First-principles data

Task: estimate the r2SCAN meta-GGA result for H₇ScV₂ (#109).
Answer: calculated VBM–CBM gap 0.00 eV

Task: estimate the r2SCAN meta-GGA result for TlSr2PoO6 (P21/c).
Answer: calculated VBM–CBM gap 0.00 eV

Task: estimate the HSE06 hybrid DFT result for KS₃Ta (#36).
Answer: calculated VBM–CBM gap 0.91 eV

Task: estimate the HSE06 hybrid DFT result for LaO₆Sr₂Ta (#87).
Answer: calculated VBM–CBM gap 5.20 eV

Q: What does HSE06 hybrid DFT give for Li₂O₆SnTe (#34)?
A: The calculated VBM–CBM gap is 4.21 eV.
Experiment gives it a band gap of 4.0 eV.

Q: What does r2SCAN+rVV10 give for Ba3P14 (P-4m2)?
A: The calculated VBM–CBM gap is 1.27 eV.

Q: What does HSE06 hybrid DFT give for CuNaNb₂S₄ (#156)?
A: The calculated VBM–CBM gap is 0.54 eV.

Task: estimate the r2SCAN meta-GGA result for Ca₃NeO₄Tl₂ (#164).
Answer: calculated VBM–CBM gap 2.53 eV

Task: estimate the HSEsol result for AgCa₂Te₄Tm (#65) (remark: 4f levels left out).
Answer: calculated VBM–CBM gap 1.95 eV

Q: What does HSE06 hybrid DFT give for Cd₂O₆SrTe (#2)?
A: The calculated VBM–CBM gap is 2.77 eV.

Task: estimate the r2SCAN meta-GGA result for As₄Cs₂Fe₃ (#72).
Answer: calculated VBM–CBM gap 0.23 eV

Task: estimate the HSEsol result for I₄Li₃Tl (#121).
Answer: calculated VBM–CBM gap 4.01 eV

Q: What does r2SCAN meta-GGA give for Eu₃F₅HO (#8)?
A: The calculated VBM–CBM gap is 0.00 eV.

Task: estimate the HSE06 hybrid DFT result for AsHNa₂Sr (#127).
Answer: calculated VBM–CBM gap 1.05 eV

Task: estimate the an optimally tuned hybrid with spin-orbit coupling result for TlGa4AsP4 (I-4).
Answer: calculated VBM–CBM gap 1.81 eV

Task: estimate the r2SCAN meta-GGA result for HfPtSb (F-43m).
Answer: calculated VBM–CBM gap 0.00 eV

Q: What does an optimally tuned hybrid with spin-orbit coupling give for ClLuO (#166)?
A: The calculated VBM–CBM gap is 7.76 eV.

Q: What does HSE06 hybrid DFT give for BrO₃Tl (#160)?
A: The calculated VBM–CBM gap is 4.45 eV.

Q: What does r2SCAN meta-GGA give for CdO₂Rb₂ (#60)?
A: The calculated VBM–CBM gap is 1.82 eV.

Q: What does HSE06 hybrid DFT give for BBiO₃ (#161)?
A: The calculated VBM–CBM gap is 3.95 eV.

Task: estimate the r2SCAN+rVV10 result for BrCl₃Pb₂ (#31).
Answer: calculated VBM–CBM gap 4.00 eV

Q: What does r2SCAN meta-GGA give for CdEu₂Li (#139)?
A: The calculated VBM–CBM gap is 0.00 eV.

Task: estimate the GW (G₀W₀@HSE06) result for H₂KN (#11) (start: HSE06).
Answer: calculated VBM–CBM gap 5.45 eV

Task: estimate the an optimally tuned hybrid with spin-orbit coupling result for LaNaS₂ (#164).
Answer: calculated VBM–CBM gap 4.05 eV

Q: What does PBE+D3 give for cubic dinitrogen tetroxide (NO₂)?
A: The calculated VBM–CBM gap is 2.82 eV.

Q: What does evGW0 give for Ca₂N₃V (#15)?
A: The calculated VBM–CBM gap is 3.19 eV.

Task: estimate the an optimally tuned hybrid with spin-orbit coupling result for orthorhombic SrSnO3 (Pnma).
Answer: calculated VBM–CBM gap 4.39 eV
As measured, SrSnO3 (Pnma) has an optical gap of 3.88 eV (298 K, direct allowed transition, undoped, UV-visible absorption).

Q: What does DFT (PBE) give for Ce₂Co₃Ni (#166)?
A: The calculated VBM–CBM gap is 0.00 eV.

Task: estimate the HSE06 hybrid DFT result for rhombohedral FLaO (#166).
Answer: calculated VBM–CBM gap 5.85 eV

Q: What does HSE06 hybrid DFT give for BeK₂O₈S₂ (#143)?
A: The calculated VBM–CBM gap is 5.85 eV.

Q: What does HSE06 hybrid DFT give for O₂RbSc (#122)?
A: The calculated VBM–CBM gap is 4.99 eV.

Task: estimate the DD-RSH-CAM with spin-orbit coupling result for KSeH (P21/m).
Answer: calculated VBM–CBM gap 5.20 eV